{"formula": "orthorhombic BaCaFeSe3", "sg": "Cmcm", "xc": "r²SCAN+rVV10", "largest spin moment within a sphere [μB]": 3.28}
{"formula": "trigonal LiAgTcCl6", "sg": "P-31c", "xc": "r²SCAN", "largest spin moment within a sphere [μB]": 2.04}
{"formula": "olivine LiCoPO4", "xc": "r²SCAN+U", "largest spin moment within a sphere [μB]": 2.62, "best other order less best altermagnet [meV per magnetic atom]": -2.8, "expt.": "ordered moment = 3.35 μB (olivine, for Co)"}
{"formula": "Cs3Y2NpTe6", "sg": "C2/m", "xc": "r²SCAN+rVV10", "largest spin moment within a sphere [μB]": 3.85}
{"formula": "orthorhombic ScTaAl2", "sg": "Pmmm", "xc": "r²SCAN", "largest spin moment within a sphere [μB]": 0.27}
{"formula": "monoclinic RbLiPaS3", "sg": "P2_1/m", "xc": "r²SCAN+rVV10", "largest spin moment within a sphere [μB]": 0.89}
{"formula": "AgMn3(H2AsO4)(AsO4)2", "sg": "C2/c", "xc": "r²SCAN+U", "largest spin moment within a sphere [μB]": 4.29, "best other order less best altermagnet [meV per magnetic atom]": -0.1}
{"formula": "monoclinic Ni2CrSe3", "sg": "P2_1/m", "xc": "r²SCAN+rVV10", "largest spin moment within a sphere [μB]": 2.63}
{"formula": "tetragonal CrAu6Zn", "sg": "P4/mmm", "xc": "r²SCAN", "largest spin moment within a sphere [μB]": 3.88}
{"formula": "orthorhombic EuAg2SiSe4", "sg": "I222", "xc": "r²SCAN+rVV10", "largest spin moment within a sphere [μB]": 6.91}
{"formula": "monoclinic CrNb2Se2S4", "sg": "Pm", "xc": "r²SCAN+rVV10", "largest spin moment within a sphere [μB]": 2.32}
{"formula": "tetragonal CaUSbO2", "sg": "I4mm", "xc": "r²SCAN", "largest spin moment within a sphere [μB]": 1.45}